Simulation summary

* Si2GeSn [Fmm2]: ωB97X calculated smallest direct gap 4.960 eV
* Rb$_2$CaMgF$_6$ [Fm$\bar{3}$m]: LDA (remark: doubtful) hole mass (harmonic mean over directions) 2.942 m_e
* Li2O [Pnma], -1% uniaxial strain along [010]: PET-OMat-S (machine-learned potential) volume 7.8 Å³/atom; vs expt.: unstrained Li2O (Fm-3m): volume = 8.18 Å³/atom (diffraction)
* half-Heusler TiPtGe, biaxial ε$_∥$ = +1.6%, (001) plane: r2SCAN lowest optical phonon at the zone centre (negative if imaginary) 190.0 cm⁻¹
* AgCs$_2$AlF$_6$ [Fm$\bar{3}$m]: LDA (remark: doubtful: it includes the strain energy of another functional's geometry) energy of formation -2.95 eV/atom
* In$_3$AlSbAs$_3$ [Pmm2]: PET-OMAD-S (machine-learned potential) elastic Debye temperature 241.4 K
* GeHf$_2$SiSb$_2$ [P$\bar{4}$m2], constrained to the GeNb$_2$SiSb$_2$ lattice: PBEsol calculated band gap 0.00 eV
* MgBeHg$_2$S$_4$ [I$\bar{4}$2m]: HSE06 energy of formation -0.78 eV/atom
* Hg$_2$InAlI$_4$ [P1], biaxial ε$_∥$ = +2.25%, (001) plane: optB88-vdW calculated band gap 1.74 eV
* orthorhombic cadmium diphosphide: PBEsol calculated smallest direct gap 1.680 eV; vs expt.: CdP2 (P43212): band gap = 2.02 eV (single crystal, 293 K)
* Ti$_4$RuPd [P4/mmm]: HSE03 lowest optical phonon at the zone centre (negative if imaginary) 104.7 cm⁻¹
* Ca$_4$N$_2$HCl [R$\bar{3}$m]: PBE0 volume 17.5 Å³/atom